First-principles data

We ran hybrid DFT (HSE06) on Pb₃Mg₂S₃Se₂ (R3̄m, no. 166) and found that its unit cell dimension a is 4.054 Å, its unit cell dimension c is 50.65 Å, its D_calc is 6.388 g/cm3, its ⟨d_NN⟩ is 2.820 Å, its smallest first-neighbour distance of sulfur is 2.712 Å and its longest S–neighbour distance in the first coordination sphere is 2.977 Å.
When cotunnite-type lead dibromide (Pnma, no. 62) (6 GPa) is calculated with DFT (r2SCAN), the unit cell dimension a is 7.595 Å, the b lattice parameter is 4.599 Å, the unit cell dimension c is 9.200 Å, the D_calc is 7.585 g/cm3, the ⟨d_NN⟩ is 2.986 Å and the smallest first-neighbour distance of lead is 2.965 Å. Experiment gives PbBr2 (Pnma) a = 8.068, b = 4.767, c = 9.466 Å (diffraction, on the paper's own axes). Experiment gives PbBr2 (Pnma) at ambient pressure a density of 6.66 g/cm³ (298 K).
We ran DFT (r2SCAN) on Cd₂MgBeTe₄ (P4̄2m, no. 111) ((001)-plane biaxial strain: +1.6%) and found that its unit cell dimension a is 6.424 Å, its unit cell dimension c is 6.145 Å, its D_calc is 5.032 g/cm3, its ⟨d_NN⟩ is 2.629 Å, its smallest first-neighbour distance of tellurium is 2.508 Å and its longest Te–neighbour distance in the first coordination sphere is 2.839 Å.
We ran DFT (r2SCAN) on W₂HgZn₃O₈ (P1, no. 1) and found that its unit cell dimension a is 4.796 Å, its b lattice parameter is 6.724 Å, its unit cell dimension c is 6.987 Å, its D_calc is 7.578 g/cm3, its ⟨d_NN⟩ is 1.900 Å and its smallest first-neighbour distance of mercury is 2.359 Å.
When ZnNiRhCa₂ (Imm2, no. 44) (9 GPa) is calculated with DFT (r2SCAN), the unit cell dimension a is 4.011 Å, the b lattice parameter is 8.288 Å, the unit cell dimension c is 5.292 Å, the D_calc is 5.798 g/cm3, the ⟨d_NN⟩ is 2.578 Å and the smallest first-neighbour distance of calcium is 2.806 Å.
We ran DFT (PBEsol) on ScInSe2 (R-3m) and found that its unit cell dimension a is 3.858 Å, its unit cell dimension c is 22.60 Å, its D_calc is 5.433 g/cm3 and its ⟨d_NN⟩ is 2.817 Å.
We ran DFT (r2SCAN) on Au5Sn (R32) (at 20 GPa) and found that its unit cell dimension a is 4.941 Å, its unit cell dimension c is 14.01 Å, its D_calc is 18.56 g/cm3, its ⟨d_NN⟩ is 2.838 Å, its smallest first-neighbour distance of gold is 2.831 Å and its longest Au–neighbour distance in the first coordination sphere is 2.873 Å. As measured, Au5Sn (ζ', hcp, R32) at ambient pressure has a density of 17.08 g/cm³. As measured, Au5Sn (R32) at ambient pressure has a = 5.092, c = 14.333 Å (diffraction).
When ScInAlN3 (P3m1) (at 4 GPa) is calculated with DFT (r2SCAN), the unit cell dimension a is 3.111 Å, the unit cell dimension c is 7.601 Å, the D_calc is 5.964 g/cm3, the ⟨d_NN⟩ is 2.165 Å, the smallest first-neighbour distance of indium is 2.264 Å and the longest In–neighbour distance in the first coordination sphere is 2.298 Å.